Calculated properties

## Ta4NiS8 in P-3m1
MACE-MPA-0 (machine-learned potential) results
remark: doubtful: it includes the strain energy of another functional's geometry
energy of formation: -0.95 eV per atom

## SrCuP in P63/mmc
GGA-PBE results
energy of formation: -0.84 eV per atom

## tetragonal Ba₂PTaO₆ in P4/mmm
r²SCAN results
remark: doubtful
lattice constant c: 8.359 Å

## tetragonal AlCo₂Mo in P4/mmm
SevenNet-0 (machine-learned potential) results
elastic constant C44: 39.40 GPa
Poisson's ratio (Hill average): 0.368
longitudinal speed of sound in a polycrystal: 4.867 km/s
transverse speed of sound in a polycrystal: 2.222 km/s
elastic Debye temperature: 323.1 K

## calcite lutetium borate in R3̄c
r²SCAN results
mean electron mass: 0.47 electron masses

## trigonal Mn₃PrBa₂O₉ in P3̄c1
PBE+U results
volume: 12.4 Å³ per atom

## tetragonal TiGeO₄ in P4̄2₁m, lattice parameters set to SnGeO₄ values
AM05 results
mean electron mass: 1.67 electron masses

## tetragonal ordered Ge₀.₅Sn₀.₅O in P4mm, under 2 GPa
PBE+D3(BJ) results
volume: 15.0 Å³ per atom

## rhombohedral BiSbSe₂Te in R3m
PET-OMAD-S+D3(BJ) (machine-learned potential) results
elastic constant C44: 40.60 GPa

## cubic SnTiSrBaO₆ in F4̄3m
GGA-PBEsol results
volume: 13.0 Å³ per atom

## hexagonal zinc telluride (ZnTe) in P6₄22
GGA-PBEsol results
remark: without LO-TO splitting
top optical phonon: 203 cm⁻¹
measured: ZnTe (zinc blende, F-43m): highest zone-centre phonon 177 cm⁻¹ (single crystal, 300 K, off-resonance Raman)

## trigonal ordered Cd₀.₅Hg₀.₅S in P3m1, -3.6% (101̄0) biaxial strain
GGA-PBEsol results
volume: 24.4 Å³ per atom